| compound | space group | system | method | remark | result | experiment |
|---|---|---|---|---|---|---|
| Mo2SSeTe2 | Cm | - | DFT-LDA | - | theoretical maximum gap around the Fermi energy 0.490 eV; theoretical E$_{gap}$ (HOMO-LUMO) 0.490 eV | - |
| CsVBr$_{3}$(11-20) surface | #194 | 11.2 Å thin film | DFT (PBE) | not the ground state | EA 2.91 eV | - |
| TiRhCoAl | #99 | neutral V$_\text{Al}$, relative to the pure elements, supercell of 32 atoms | vdW-DF2 | doubtful: it includes the strain energy of another functional's geometry | defect formation energy 1.09 eV | - |
| SrCdSnH2 | P3m1 | (11-20) surface, 9.5 Å film | PET-OMat-S (machine-learned potential) | - | surface energy 0.39 J/m2 | - |
| PdSe$_{2}$ | #205 | Co$_\text{Pd}$, doped with 12.5% cobalt | DFT (PBE) | - | unit cell dimension a 6.215 Å; average bond length at the dopant site (6 nearest neighbors) 2.437 Å; per-atom volume change ΔV/V$_{0}$ -2.594 % | - |
| HfTiO$_{4}$(100) surface | #113 | 9.5 Å thin film | DFT (PBE) | - | mean nearest-neighbor separation 1.898 Å; film thickness measured between the outermost atomic centers 9.198 Å; smallest interatomic separation 1.817 Å | - |
| GaCCl | #164 | neutral Cl$_\text{C}$, relative to the pure elements, supercell of 24 atoms | DFT-LDA | doubtful: it includes the strain energy of another functional's geometry | defect formation energy 0.07 eV | - |
| Mo4GaS8 | F-43m | - | AM05 | doubtful: it includes the strain energy of another functional's geometry | formation energy per atom -0.86 eV/atom | - |
| SnSi$_{3}$C$_{2}$Ge$_{2}$ | #156 | Sb$_\text{Sn}$, 1/4 substitution | GFN1-xTB (tight binding) | - | density of states within about 0.4 eV of the Fermi energy 0.162 states/eV per atom | - |
| half-Heusler ZrNiSn | F-43m | (110) surface, 10.7 Å film | DFT-LDA | - | workfunction 4.31 eV | - |
| α′-Ag3In | Pm-3m | (111) surface, 4.8 Å film | PET-OMat-S (machine-learned potential) | - | surface energy 0.57 J/m2 | - |
| Mg$_{4}$AlIn$_{3}$ | #166 | - | DFT (PBEsol) | - | density 4.408 g/cm^3; mean nearest-neighbor separation 3.048 Å; unit cell dimension a 6.520 Å; c 14.38 Å; average distance between Al and its 12 nearest neighbours 3.154 Å; average distance between In and its 12 nearest neighbours 3.154 Å | - |
| infinite-layer CaCuO$_{2}$ | - | neutral V$_\text{Ca}$, 32-site supercell | DFT (PBE) | - | mean radial shift ⟨Δr⟩ of the defect's first neighbours (negative if inward) 0.149 Å; max. displacement of host atoms 0.153 Å | - |
| WMoN | #109 | B$_\text{N}$, doped with 10% boron | DFT (PBEsol) | - | unit cell dimension a 4.247 Å; c 7.938 Å; average bond length at the dopant site (6 nearest neighbors) 2.128 Å; per-atom volume change ΔV/V$_{0}$ 0.638 % | - |
| Pd$_{2}$AgSn$_{2}$(11-20) surface | #156 | 6.7 Å thin film | DFT (PBEsol) | - | mean nearest-neighbor separation 2.681 Å; film thickness measured between the outermost atomic centers 4.645 Å; smallest interatomic separation 2.604 Å | - |
| WS2 | - | neutral W vacancy in a sheet, 36-atom cell | DFT (PBEsol) | - | IP 5.57 eV | - |
| SnGe$_{2}$SiO$_{8}$ | #44 | neutral V$_\text{O}$ (site 3 of 4), relative to the pure elements, supercell of 36 atoms | PBE+D3(BJ) | doubtful: it includes the strain energy of another functional's geometry | defect formation energy 3.59 eV | - |
| 2H-SiC | P63mc | (10-10) surface, 10.7 Å film, hydrogen-capped | DFT (PBEsol) | - | surface energy referenced to the bulk and molecular H$_{2}$ 0.015 J/m2 | - |
| HfZrN$_{2}$ | #187 | P$_\text{N}$, 1/18 substitution | DFT-LDA | - | substitution energy E$_{sub}$ 4.05 eV | - |
| Au2CuSn3 | P-3m1 | (10-10) surface, 3.7 Å film | PET-OMAD-S (machine-learned potential) | - | surface energy 0.62 J/m2 | - |
| HfZrO4 | P21 | (001) surface, 10.4 Å film | HSE06@PBE | - | theoretical lowest direct bandgap 4.519 eV | - |
| CoNiTe$_{2}$ | #164 | Sb$_\text{Te}$, doped with 5.56% antimony | DFT (PBE) | - | unit cell dimension a 3.993 Å; c 5.287 Å; per-atom volume change ΔV/V$_{0}$ -0.337 % | - |
| RbNaS3 | Cmc21 | - | WC | doubtful: it includes the strain energy of another functional's geometry | formation energy per atom -0.76 eV/atom | - |
| rhombohedral perovskite BiAlO$_{3}$(11-20) surface | - | 10.7 Å thin film | r2SCAN meta-GGA | - | theoretical lowest direct bandgap 2.628 eV | - |
| Hf5ZrN8 | I-4 | - | HSE06@PBE | - | theoretical VBM–CBM gap 2.90 eV | - |
| InAl$_{2}$N$_{2}$As(11-20) surface | #156 | 7.0 Å thin film | DFT (PBEsol) | - | IP 4.69 eV | - |
| fcc Ru | - | - | r2SCAN+rVV10 | - | density of states within about 0.4 eV of the Fermi energy 1.050 states/eV per atom; intraband plasma frequency ω$_{p}$ (isotropic average) 10.78 eV; orientationally averaged ρλ figure of merit 3.506 10⁻¹⁶ Ω m² | Ru (P63/mmc): product of resistivity and mean free path 5.06 10⁻¹⁶ Ω m² (film, by Fuchs' model, Fuchs-Sondheimer fit of resistivity against thickness) |
| TiSiC$_{2}$(11-20) surface | #156 | 8.0 Å thin film | HSE06 hybrid DFT | - | IP 4.83 eV | - |
| Be$_{2}$TeSe | #115 | - | PBE0@PBE | - | theoretical VBM–CBM gap 3.20 eV | - |
| CdGa$_{4}$As$_{4}$S(11-20) surface | #160 | 4.0 Å thin film | DFT (PBEsol) | - | IP 5.34 eV | - |
| t-HfO$_{2}$ | - | neutral V$_\text{Hf}$, 24-site supercell | DFT (PBEsol) | - | highest spin magnetic moment among all atomic sites 0.547 Bohr magnetons | - |
| Co$_{2}$Pd | #164 | - | r2SCAN meta-GGA | - | density of states within about 0.4 eV of the Fermi energy 0.894 states/eV per atom; spin polarization ratio near the Fermi energy -68.66 %; highest spin magnetic moment among all atomic sites 2.092 Bohr magnetons | - |